Task: estimate the DFT-PBEsol result for HfSi4C3Ge2 (I-4m2, no. 119) (-1% [001] uniaxial strain).
Answer: cell length a 3.399 Å, c 25.75 Å, crystal density 5.271 g cm⁻³, nearest-neighbor distance averaged over all atoms 2.035 Å, shortest Si–neighbor distance in the first coordination shell 1.906 Å and distance from silicon to the furthest atom in its first coordination sphere 1.965 Å

Task: estimate the DFT-PBEsol result for Ni5CuSb2 (Amm2, no. 38).
Answer: N(E) within ~0.2 eV of EF 0.821 states/eV per atom

Q: What does PET-OMAD-S (machine-learned potential) give for Mg4AlSb (R-3m)?
A: The bulk modulus B is 41 GPa.

Q: What does rev-vdW-DF2 give for MnNi2SnS6 (Cm, no. 8)?
A: The N(E) within ~0.2 eV of EF is 0.549 states/eV per atom.

Q: What does DFT-PBE give for Ba2SnZrO6 (P4/mmm, no. 123)?
A: The crystal density is 6.460 g cm⁻³, the nearest-neighbor distance averaged over all atoms is 2.275 Å, the cell length a is 5.939 Å, the c is 4.231 Å and the avg. NN distance at the Zr site (6 neighbors) is 2.109 Å.

Task: estimate the DFT-PBE result for Cu2Ga2S3Se (C2, no. 5) (C2 chemical order, 42% hetero-pairs) (remark: doubtful: it includes the strain energy of another functional's geometry).
Answer: enthalpy of formation -0.54 eV/atom

Task: estimate the DFT-PBEsol result for Ni5Zn4Sn (P4/mmm, no. 123).
Answer: N(E) within ~0.2 eV of EF 0.534 states/eV per atom

Experimentally, Sn6SiO8 (P63mc) has a volume of 18.77 Å³/atom (diffraction).
Q: What does DFT-PBE give for Sn6SiO8 (P63mc, no. 186)?
A: The atomic volume is 19.1 Å3/atom.

In experiments on unstrained GaN (hexagonal, P63mc), the band gap is 3.44 eV (298 K).
Q: What does GW (G0W0 from PBE) give for GaN (gallium(III) nitride) ((0001)-plane biaxial strain: +0.75%)?
A: The theoretical electronic band gap is 2.71 eV.

Q: What does PET-OMAD-S+D3(BJ) (machine-learned potential) give for Mo2S3Se (P3m1) (-1.5% biaxial strain in the (0001) plane)?
A: The E(ε) − E(0) is 7.111 meV per atom and the mean in-plane normal stress in the tension-positive convention is -4.554 GPa.

Task: estimate the DFT-PBEsol result for β-molybdenum disilicide (+3.6% (0001) biaxial strain, out-of-plane dimension fixed).
Answer: E(ε) − E(0) 48.40 meV per atom and mean in-plane normal stress in the tension-positive convention 14.89 GPa

Q: What does DFT (LDA) give for a two-dimensional (2D) nanosheet of ordered Cd0.5Mg0.5Cl2?
A: The valence band maximum below the vacuum level is 8.28 eV.

Q: What does PET-OMat-S (machine-learned potential) give for ordered GaP0.4As0.6 (R3m, no. 160)?
A: The enthalpy of formation is -0.36 eV/atom.

Task: estimate the PW91 result for GaAlPSb (Pmm2, no. 25) ((010)-plane biaxial strain: +2%).
Answer: theoretical electronic band gap 0.00 eV

Task: estimate the DFT-PBE result for ZnTe (F-43m) (-1.5% biaxial strain in the (001) plane, other dimensions held).
Answer: nearest-neighbor distance averaged over all atoms 2.648 Å, shortest Zn–neighbor distance in the first coordination shell 2.648 Å and distance from zinc to the furthest atom in its first coordination sphere 2.648 Å

Q: What does revPBE give for Cd4Zn2S5Te (P3m1, no. 156)?
A: The enthalpy of formation is -0.67 eV/atom.

Task: estimate the MS2 result for a two-dimensional (2D) nanosheet of SnSSe (εyy = +2.25%, other strain components zero, y in-plane and ⊥ shortest lattice vector).
Answer: theoretical direct gap Eg,dir 1.288 eV

Q: What does HSEsol give for Li2YInO4 (I-4m2)?
A: The theoretical electronic band gap is 4.00 eV.

Q: What does RPBE give for In2NP (P3m1, no. 156)?
A: The theoretical electronic band gap is 0.00 eV.

Q: What does DFT-PBEsol give for LuInGa2O6 (P-3m1, no. 164)?
A: The crystal density is 7.490 g cm⁻³, the nearest-neighbor distance averaged over all atoms is 1.988 Å, the cell length a is 3.372 Å, the c is 11.82 Å and the avg. NN distance at the In site (6 neighbors) is 2.202 Å.

Q: What does PET-OMat-S (machine-learned potential) give for ZrP (zirconium monophosphide) (P63/mmc, no. 194) (in the ZrAs lattice) (remark: without LO-TO splitting)?
A: The highest optical phonon frequency at Γ is 326 1/cm.

Q: What does hybrid DFT (HSE06) give for double perovskite MgBa2TeO6?
A: The theoretical direct gap Eg,dir is 3.526 eV.

Task: estimate the DFT-PBE result for AlInN2 (R-3m).
Answer: bulk modulus B 198 GPa

Task: estimate the WC result for CoAg (Pm-3m, no. 221).
Answer: N(E) within ~0.2 eV of EF 1.105 states/eV per atom, mean Fermi speed 3.041 10⁵ m/s, spin polarization P close to the Fermi level -72.99 % and largest local magnetic moment (spin contribution) 1.653 μB

Task: estimate the DFT (r2SCAN) result for Hg2Ge2N3Cl3 (R3).
Answer: atomic volume 17.3 Å3/atom

Task: estimate the DFT-PBEsol result for Be2Zn3S3Se2 (R3m, no. 160) ((0001)-plane biaxial strain: -0.75%).
Answer: cell length a 3.692 Å, c 46.19 Å, crystal density 4.279 g cm⁻³, nearest-neighbor distance averaged over all atoms 2.255 Å, shortest S–neighbor distance in the first coordination shell 2.215 Å and distance from sulfur to the furthest atom in its first coordination sphere 2.317 Å

Task: estimate the DFT (LDA) result for CsCdClI2 (Pmmm, no. 47).
Answer: theoretical electronic band gap 1.45 eV

Q: What does DFT-PBEsol give for InGaAlSb3 (P3m1, no. 156) (remark: without LO-TO splitting)?
A: The highest optical phonon frequency at Γ is 312 1/cm.

Q: What does DFT-PBE give for Ru2CoPd (P4/mmm, no. 123)?
A: The atomic volume is 13.4 Å3/atom.

Q: What does DFT-PBEsol give for InAg7O4 (C2/m) (+1.5% biaxial strain in the (001) plane)?
A: The distance from oxygen to the furthest atom in its first coordination sphere is 2.284 Å and the lattice strain perpendicular to the (001) planes is -2.666 %.

Q: What does DFT-PBE give for TaW2Mo3 (Pm) (-0.75% uniaxial strain along [100])?
A: The N(E) within ~0.2 eV of EF is 0.449 states/eV per atom.

Task: estimate the DFT (r2SCAN) result for zinc-blende aluminium phosphide (F-43m, no. 216) (-1.6% [110] uniaxial strain).
Answer: E(ε) − E(0) 2.295 meV per atom and uniaxial stress (tension positive) -2.252 GPa